Computed values

1. MgZnO$_2$ (space group No. 156), ε_[0001] = -1.5%, uniaxial: DFT-PBEsol calculated band-gap energy 1.72 eV; vs observed: MgZnO2 (alloy, P63mc): band gap 4.5 eV (film)
2. FeMn$_3$Te$_4$ (space group No. 12): DFT-PBE electronic DOS g(E$_F$) 0.773 states/eV per atom, spin polarization near the Fermi level 78.24 %, highest spin magnetic moment among all atomic sites 3.888 μ_B
3. AgSbTi2O6 (space group R3): DFT-PBE ΔE$_f$ -2.14 eV per atom
4. ZrTa5CN5 (space group P3m1): DFT-r2SCAN mean atomic volume 10.9 Å^3/atom
5. IrRhCo$_8$ (space group No. 156): MACE-MPA-0 (machine-learned potential) mean atomic volume 11.9 Å^3/atom
6. rhombohedral MoS$_2$: r²SCAN+rVV10 calculated direct band gap 1.798 eV
7. TaWMo$_2$N$_4$ (space group No. 156): DFT-PBEsol ΔE$_f$ -0.70 eV per atom
8. NbMnB (space group No. 189): PET-OMat-S (machine-learned potential) bulk modulus 257 GPa